DFT results

O2SeW in P4/mmm was studied in PBEsol+U, where its volume equals 17.9 Å³/atom.
BIBO (bismuth triborate) (-2.4% uniaxial strain along [001]) was studied in PBEsol, where its lattice constant a equals 7.099 Å, its lattice constant c equals 6.406 Å, its density equals 4.976 g/cm³, its mean distance to the nearest neighbour equals 1.451 Å, its shortest distance from Bi to its first shell of neighbours equals 2.132 Å and its longest distance from Bi to its first shell of neighbours equals 2.595 Å. As measured, BiB3O6 (monoclinic, C2) has a = 7.116, b = 4.993, c = 6.508 Å (crystal structure from earlier work, on the paper's own axes). As measured, unstrained BiB3O6 (C2) has a density of 4.9 g/cm³.
GeSi in Cm was studied in Tersoff (force field), where its shear modulus (Hill average) equals 55.88 GPa and its Young's modulus (Hill average) equals 137.9 GPa.
Cl6VZr in Fm-3m was studied in PBE (remark: not the ground state), where its bulk modulus equals 45 GPa.
Within CHGNet 0.3.0 (machine-learned potential), cubic strontium hafnate is found to have a volume of 14.2 Å³/atom.
GeO8Si3 in C2/m (+1% biaxial strain in the (100) plane) was studied in PBE, where its lattice constant a equals 8.498 Å, its lattice constant b equals 5.554 Å, its lattice constant c equals 4.342 Å, its density equals 4.616 g/cm³, its mean distance to the nearest neighbour equals 1.798 Å and its shortest distance from O to its first shell of neighbours equals 1.781 Å.
Within PET-OMat-S (machine-learned potential), AsGa3PSb in Cm is found to have a bulk modulus of 57 GPa.
Within PET-OMat-S (machine-learned potential), Au2CuSn3 in P-3m1 (-1% uniaxial strain along [1-100]) is found to have a volume of 22.3 Å³/atom.
Within r2SCAN, a sheet of Hg3Pb2SiCl18 is found to have a computed band gap of 1.65 eV.
LaYAl2O6 in Imm2 (+1% biaxial strain in the (001) plane) was studied in HSE06@PBE, where its computed band gap equals 6.11 eV.
Within MACE-MPA-0 (machine-learned potential), AlAs2Hg2Na in Ibam is found to have a formation energy of -0.16 eV/atom.
CCrN2Ta2 in P-6m2 was studied in PBEsol, where its volume equals 10.0 Å³/atom.
Within PBE+D3, Al3AsP2 in P3m1 (+2.25% shear strain between [11-20] and [1-100]) (remark: doubtful) is found to have an electron effective mass of 0.33 m_e.
Within r2SCAN+rVV10, Ga5InN6 in P3m1 (+1% biaxial strain in the (0001) plane) is found to have a volume of 12.1 Å³/atom.
Within LDA, a two-dimensional crystal of MgO3Pb2 is found to have a computed band gap of 2.65 eV.
NbSn4S8Se2 in P3m1 was studied in WC, where its density of states within about 0.4 eV of the Fermi level equals 0.195 states/eV per atom.